DFT results

| crystal | space group | case | theory | remark | result | measured |
|---|---|---|---|---|---|---|
| C2 Cr4 Sn1 Zn1 | P6̄m2, #187 | - | SevenNet-l3i5 (machine-learned potential) | - | bulk modulus B 156 GPa | - |
| Sr2HfZrO6 | P4/mmm | on the lattice of Sr2HfTiO6 | DFT-PBEsol | - | conduction-band effective mass 0.46 m_e | - |
| B2 N1 P1 | P6̄m2, #187 | - | DFT (LDA) | without LO-TO splitting | top zone-centre optical mode 1376 1/cm | - |
| Ge1 Ni4 S8 | F4̄3m, #216 | - | DFT (r2SCAN) | - | theoretical bandgap 0.00 eV | - |
| hexagonal zinc telluride | P6₃mc, #186 | - | DFT (r2SCAN) | - | atomic volume 28.6 Å³/atom | volume 27.59 Å³/atom (diffraction) |
| Al2 Co3 Ni1 | Amm2, #38 | - | SevenNet-l3i5 (machine-learned potential) | - | minimum optical phonon frequency ω_min at the Γ point (imaginary modes negative) -25.12 1/cm | - |
| Pt4 Si3 Zn3 | P2/m, #10 | - | PET-OMAD-S (machine-learned potential) | - | bulk modulus B 157 GPa | - |
| In1 N4 Sc2 Y1 | Pmmm, #47 | - | DFT-PBEsol | - | conduction-band effective mass 0.27 m_e | - |
| Pb2HfZrO6 | R3m | at 1.5 GPa | SevenNet-0 (machine-learned potential) | - | atomic volume 14.8 Å³/atom | - |
| Al2 Ga1 In2 P5 | Cm, #8 | - | PBE+D3(BJ) | doubtful | conduction-band effective mass 0.41 m_e | - |
| trigonal Te | P3121 | - | DFT (LDA) | - | bulk modulus B 41 GPa | bulk modulus 23 GPa (298 K, isothermal) |
| Cu3 Pt2 | R3̄m, #166 | +1% biaxial strain in the (11-20) plane | DFT-PBEsol | - | electronic DOS in a window of about ±0.2 eV centered on the Fermi energy 0.487 states/eV per atom | - |
| Ba3ZrTi2O9 | P4mm | - | DFT-PBEsol | - | atomic volume 13.3 Å³/atom | - |
| S2 Se1 Sn3 | I4/mmm, #139 | - | SevenNet-0 (machine-learned potential) | - | atomic volume 26.0 Å³/atom | - |
| O4 Ti1 V1 | Cmmm, #65 | - | DFT-PBE | - | electronic DOS in a window of about ±0.2 eV centered on the Fermi energy 0.461 states/eV per atom; spin polarization ratio near the Fermi energy 99.70 %; largest on-site spin moment 0.929 μ_B | - |
| L10 PtZn | P4/mmm | +0.5% biaxial strain in the (001) plane | DFT-PBE | - | electronic DOS in a window of about ±0.2 eV centered on the Fermi energy 0.214 states/eV per atom; mean Fermi speed 11.15 10⁵ m/s; strain energy Es 0.128 meV/atom; ⟨σ∥⟩ (tension positive) 0.730 GPa | - |
| C1 Ge2 O1 S1 | Cc, #9 | +0.75% biaxial strain in the (001) plane | DFT-PBEsol | - | conduction-band effective mass 0.37 m_e | - |
| C4 Si3 Zr1 | R3m, #160 | - | DFT-PBEsol | - | atomic volume 11.7 Å³/atom | - |
| Ge1 Nb1 Ni2 | Pmmn, #59 | - | DFT-PBEsol | without LO-TO splitting | top zone-centre optical mode 292 1/cm | - |
| TiW2AlCo8 | P3m1 | - | DFT-PBEsol | - | electronic DOS in a window of about ±0.4 eV centered on the Fermi energy 1.356 states/eV per atom; spin polarization ratio near the Fermi energy -5.22 %; largest on-site spin moment 0.698 μ_B | - |
| ordered GaAs₀.₈Sb₀.₂ | R3m, #160 | - | PBE0 | - | theoretical bandgap 1.15 eV | - |
| Cu1 Ni1 | Pm3̄m, #221 | - | DFT (r2SCAN) | - | mean Fermi speed 2.256 10⁵ m/s; largest on-site spin moment 0.270 μ_B | - |
| Ca1 Cl4 Zn1 | P2/m, #10 | - | SevenNet-0+D3(BJ) (machine-learned potential) | - | bulk modulus B 21 GPa | - |
| W3VS7Se | P3m1 | +2.4% biaxial strain in the (0001) plane | PBE+D3(BJ) | - | total magnetic moment per atom 0.06 μ_B/atom | - |
| Cr1 Fe1 In1 O4 | R3m, #160 | - | DFT-PBE | - | formation enthalpy -1.44 eV/atom | - |
| In1 P1 Pt2 | Pmn2₁, #31 | +1% uniaxial strain along [001] | DFT-PBEsol | - | atomic volume 16.8 Å³/atom | - |
| FeSe | Cmme | at 2 GPa | DFT (r2SCAN) | - | total magnetic moment per atom 0.00 μ_B/atom | - |
| TlGaSe₂ (thallium gallium selenide) | I222, #23 | - | DFT-PBE | - | theoretical smallest valence-to-conduction band gap at the same k-point 0.552 eV | - |
| Nb1 O6 Pb2 Sn1 | P4/mmm, #123 | - | SevenNet-l3i5 (machine-learned potential) | without LO-TO splitting | top zone-centre optical mode 599 1/cm | - |
| LaInO₃ (lanthanum indium oxide) | R3̄c, #167 | -1% uniaxial strain along [0001] | DFT-PBE | - | theoretical smallest valence-to-conduction band gap at the same k-point 2.713 eV | - |
| Hf1 Se2 Sn1 Te2 | C2, #5 | +1.5% uniaxial strain along [100] | PW91 | - | atomic volume 38.1 Å³/atom | - |
| O6 Si2 Sn1 | C2, #5 | - | SevenNet-l3i5+D3(BJ) (machine-learned potential) | - | formation enthalpy -2.33 eV/atom | - |